compound & symmetry & case & method & remark & result & observed \\
\hline
Ag3SbS2Se2 & C2 & - & HSE06 & doubtful & calculated largest Eg near the Fermi energy 0.905 eV & - \\
InGa3As3Sb & P3m1 & Al substituting for Ga (next to 1 As and 3 Sb), 1 in 12 & HSE06 & - & calculated largest Eg near the Fermi energy 0.225 eV; calculated E_gap (HOMO-LUMO) 0.225 eV & - \\
AsGa2In2P3 & P1 & - & vdW-DF3-opt1 & - & calculated largest Eg near the Fermi energy 0.276 eV; calculated E_gap (HOMO-LUMO) 0.276 eV & - \\
GaIn2N3 & C222_1 & - & sX-LDA & - & calculated largest Eg near the Fermi energy 0.739 eV; calculated E_gap (HOMO-LUMO) 0.739 eV & - \\
AlAsGa2P2 & Pmm2 & neutral gallium vacancy (site 4 of 4), 24-atom cell & r²SCAN & doubtful: the cell isn't fully relaxed & calculated largest Eg near the Fermi energy 0.958 eV; calculated E_gap (HOMO-LUMO) 0.000 eV & - \\
Cd3S4Te2Zn3 & P3m1 & - & HSE06 & - & calculated largest Eg near the Fermi energy 1.352 eV; calculated E_gap (HOMO-LUMO) 1.352 eV & - \\
AlF6MnTl & P312 & neutral interstitial helium atom, 27-atom cell & PBE0-1/3 & - & calculated largest Eg near the Fermi energy 7.228 eV; calculated E_gap (HOMO-LUMO) 7.228 eV; net μ_spin per cell 15 μ_B; largest atomic spin magnetic moment 4.497 μ_B & - \\
AgCrP2S6 & P2/c & - & HISS & not the ground state & calculated largest Eg near the Fermi energy 2.556 eV; calculated E_gap (HOMO-LUMO) 2.556 eV; largest atomic spin magnetic moment 3.016 μ_B & optical gap 1.32 eV (300 K, absorption onset from transmission and reflection) \\
RbInW2O8 & P-3m1 & P substituting for O (1-fold site), 4.17% P & HSE06 & - & calculated largest Eg near the Fermi energy 2.323 eV; calculated E_gap (HOMO-LUMO) 1.033 eV; net μ_spin per cell 1 μ_B; largest atomic spin magnetic moment 0.343 μ_B & - \\
GeO8Zr3 & I-42m & silver on the germanium site, 1 in 4 & r²SCAN & - & calculated largest Eg near the Fermi energy 2.612 eV; calculated E_gap (HOMO-LUMO) 1.088 eV & - \\
Ca4Sn3GeN8 & R-3m & neutral Ca vacancy (site 1 of 2), 32-atom cell & PBEsol & doubtful: the moment doesn't fit the electron count, so bands are partly filled on this k-mesh & calculated largest Eg near the Fermi energy 1.593 eV; calculated E_gap (HOMO-LUMO) 0.000 eV & - \\
orthorhombic GeMgN2 & - & bismuth on the magnesium site, 1 in 8 & BEEF-vdW & - & calculated largest Eg near the Fermi energy 1.303 eV; calculated E_gap (HOMO-LUMO) 0.315 eV & GeMgN2 (Pna21): band gap 4.28 eV (film, optical transmittance) \\
CdIn2O4 & I4_1/amd & calcium on the cadmium site, 1 in 4 & B1WC & - & calculated largest Eg near the Fermi energy 2.505 eV; calculated E_gap (HOMO-LUMO) 2.505 eV & - \\
Ag5InF8 & I-4 & neutral F interstitial, 28-atom cell & r2SCAN+D3(BJ)-ATM & - & calculated largest Eg near the Fermi energy 0.700 eV; calculated E_gap (HOMO-LUMO) 0.154 eV & - \\
kagome-staircase Ni3O8V2 & - & molybdenum on the vanadium site, 1 in 4 & PBEsol & - & calculated largest Eg near the Fermi energy 0.338 eV; calculated E_gap (HOMO-LUMO) 0.000 eV & undoped Ni3O8V2 (Kagome staircase, commensurate antiferromagnetic state, Cmce): band gap 2.35 eV (single crystal, 1.6 K, optical absorption) \\
Cd4S5Zn & I-4 & arsenic on the sulfur site (next to 4 Cd), 1 in 15 & DD-PBE0 & - & calculated largest Eg near the Fermi energy 0.927 eV; calculated E_gap (HOMO-LUMO) 0.630 eV; net μ_spin per cell 1 μ_B; largest atomic spin magnetic moment 0.287 μ_B & - \\
ClCsO3 & R3m & sulfur on the chlorine site, 1 in 7 & HSE06@PBE & - & calculated largest Eg near the Fermi energy 3.350 eV; calculated E_gap (HOMO-LUMO) 2.803 eV; net μ_spin per cell 1 μ_B; largest atomic spin magnetic moment 0.234 μ_B & - \\
RbAgSiF6 & P312 & neutral He interstitial, 27-atom cell & r²SCAN & - & calculated largest Eg near the Fermi energy 3.872 eV; calculated E_gap (HOMO-LUMO) 3.872 eV & - \\
Cd3Zn2S5 & Imm2 & neutral Cd interstitial, 30-atom cell & HSE06 & - & calculated largest Eg near the Fermi energy 1.463 eV; calculated E_gap (HOMO-LUMO) 1.006 eV & - \\
CI12Zr6 & R-3 & neutral iodine vacancy (2-fold site), 38-atom cell & SCAN0 & - & calculated largest Eg near the Fermi energy 1.507 eV; calculated E_gap (HOMO-LUMO) 1.507 eV; net μ_spin per cell 1 μ_B; largest atomic spin magnetic moment 0.335 μ_B & - \\
Cd3S4Zn & R3m & neutral cadmium vacancy (site 1 of 3), 32-atom cell & DSH & - & calculated largest Eg near the Fermi energy 1.708 eV; largest atomic spin magnetic moment 0.376 μ_B & - \\
AuGaTe2 & I-42d & - & HSE06 & - & calculated largest Eg near the Fermi energy 0.210 eV; calculated E_gap (HOMO-LUMO) 0.210 eV & - \\
HfSe10Zr4 & C2/m & chlorine on the selenium site (site 3 of 5), 1 in 30 & r2SCAN+D3(BJ) & - & calculated largest Eg near the Fermi energy 0.703 eV; calculated E_gap (HOMO-LUMO) 0.000 eV & - \\
CCdN2 & R-3m & scandium on the cadmium site, 1 in 13 & HSE06 & - & calculated largest Eg near the Fermi energy 3.567 eV; calculated E_gap (HOMO-LUMO) 0.000 eV & - \\